Calculated properties

According to r²SCAN+rVV10, CsAgO in I4/mmm has a mean atomic volume of 26 A^3/atom. When CsAgO (I4/mmm) is measured, the volume is 26.96 Å³/atom (diffraction).
At the r2SCAN level, NiB$_{4}$ in Pnnm, orthorhombic shows a magnetization M of 0.0 μ_B/atom.
At the PBE level, TbSF in P4/nmm, tetragonal shows a rigidity modulus of 55 GPa and an E of 140 GPa.
According to r²SCAN+rVV10, CuScSe$_{2}$ in P3m1, trigonal has a first-stage gravimetric selenium release capacity of 14.8 %.